Crystal & Space group & Case & Method & Remark & Result & expt. \\
\hline
monoclinic Rh$_{16}$Pt$_7$Cu & Cm, no. 8 & - & DFT-r2SCAN & - & shear modulus 130 GPa; Young's modulus 338 GPa & - \\
V6CoSi & Pm-3 & - & DFT-r2SCAN & - & bulk modulus 205 GPa & - \\
NaYOsH6 & F-43m & - & DFT-r2SCAN & - & bulk modulus 74 GPa & - \\
AgGa3P2Te2 & P-4m2 & - & r2SCAN+rVV10 & - & formation energy -0.35 eV per atom & - \\
Mg8AgBe7Si16P32 & I-4 & - & DFT-r2SCAN & the magnetic order is undecided & magnetic moment 0.01 μB per atom & - \\
rhombohedral Ba$_3$Lu$_4$O$_9$ & R3, no. 146 & - & DFT-r2SCAN & - & calculated least direct gap 3.95 eV & band gap 5.64 eV (powder, diffuse reflectance) \\
cubic InN & - & - & DFT-HSE06 & - & volume 15.5 Å³ per atom & InN (P63mc): volume 15.39 Å³/atom (diffraction) \\
half-Heusler MgAuSn(111) surface & - & - & DFT-r2SCAN & - & surface energy 0.85 J/m² & - \\
cubic TmHg & Pm-3m, no. 221 & - & DFT-r2SCAN & - & mean energy of a set of vacancies 1.15 eV & - \\
orthorhombic CuMnTiS$_4$ & Imma, no. 74 & - & DFT-r2SCAN & - & volume 17.8 Å³ per atom & - \\
orthorhombic Mg$_2$HgSe$_3$ & Cmc2$_1$, no. 36 & - & r2SCAN+rVV10 & - & density 4.99 g/cm³; energy above competing phases 32 meV/atom; cohesive energy 3.11 eV/atom & - \\
monoclinic Sr$_4$Zr$_4$O$_{11}$ & Pm, no. 6 & F$_{i}$ center & DFT-r2SCAN & - & volume that one added F atom takes up 1.9 Å³; change of the cell's net moment with one F atom added 0.00 μB & - \\
benitoite-type BaSi$_4$O$_9$ & - & - & DFT-r2SCAN & - & formation energy -3.10 eV per atom & - \\
monoclinic CuBeGaSe$_3$ & Cm, no. 8 & - & DFT-HSE06 & - & calculated least direct gap 1.79 eV; density 5.16 g/cm³; energy above competing phases 28 meV/atom & - \\
Ni5B2 & C2/c & interstitial Cl & DFT-r2SCAN & - & volume that one added Cl atom takes up 16.9 Å³; change of the cell's net moment with one Cl atom added 0.00 μB & - \\
monoclinic SrW$_2$O$_6$ & C2/m, no. 12 & - & derived from HSE06, and from the study of self-trapping (r2SCAN, with the carrier's self-interaction removed), with any spin-orbit correction & - & calculated band gap, with any spin-orbit shift, less the depth of the self-trapped electron's level 1.43 eV & - \\
K3NaSn3Se8 & P4/nbm & - & DFT-HSE06 & - & calculated least direct gap 2.40 eV & - \\
trigonal Bi$_4$As$_2$Se$_3$ & P-3m1, no. 164 & Cd$_{Bi}$ center & a hydrogen-like model (on r2SCAN+rVV10's band mass) & a hydrogen-like estimate & defect's acceptor level, above the valence-band top 0.00 eV; defect's deepest level, from the nearer band edge 0.00 eV & - \\
orthorhombic KPtGe$_2$(010) surface & Cmcm, no. 63 & - & DFT-r2SCAN & - & work function 1.90 eV & - \\
orthorhombic Lu$_2$UO$_6$ & Immm, no. 71 & - & DFT-HSE06 & - & calculated band gap 2.82 eV & - \\
tetragonal Cu$_2$BeSnS$_4$ & I-42m, no. 121 & - & r2SCAN, Reuss's bound at 300 K & - & Reuss bulk modulus at 300 K by r2SCAN 78.7 GPa & - \\
orthorhombic Li$_4$Ca$_3$P$_4$ & Immm, no. 71 & - & DFT-HSE06 & - & volume 17.7 Å³ per atom & - \\
orthorhombic ScInTe$_3$ & Cmc2$_1$, no. 36 & - & the study of doping limits (r2SCAN+rVV10, against HSE06's band edges) & - & n-type doping limit below the conduction-band bottom 0.002 eV; p-type doping limit above the valence-band top -0.24 eV & - \\
CsV3O8 & P21/m & - & DD-RSH-CAM with spin-orbit coupling & - & calculated band gap 5.07 eV & - \\
CrMn8Ni9Al18 & C2/m & - & DFT-r2SCAN & - & shear modulus 81 GPa; Young's modulus 198 GPa & - \\
L10 MnIr & P4/mmm, no. 123 & - & DFT-r2SCAN & - & bulk modulus 225 GPa & - \\
arsenopyrite-type RuSbTe & - & - & r2SCAN+rVV10 & - & elongation of the equilibrium shape 1.03; flatness of the equilibrium shape 1.08; share of the equilibrium shape on its main form of face 24 %; mean surface energy of the equilibrium shape 1.30 J/m²; formation energy of a 5 nm particle -0.142 eV per atom; sphericity of the equilibrium shape 0.93 & - \\
monoclinic RbC$_4$N$_5$ & P2$_1$/c, no. 14 & - & DFT-r2SCAN & - & magnetic moment 0.00 μB per atom & - \\
orthorhombic Pd$_3$Ge$_2$(130) surface & Cmcm, no. 63 & - & RPBE & - & adsorption energy of H by RPBE 0.02 eV & - \\
orthorhombic Zr$_3$AsN(131) surface & Cmcm, no. 63 & - & DFT-r2SCAN & - & surface energy 1.70 J/m² & - \\
triclinic HfZr$_4$C$_4$ & P-1, no. 2 & - & DFT-r2SCAN & - & magnetic moment 0.00 μB per atom & - \\
orthorhombic Cd$_5$SeS$_4$ & Cmc2$_1$, no. 36 & - & HSE06+D3 & - & volume 25.1 Å³ per atom & - \\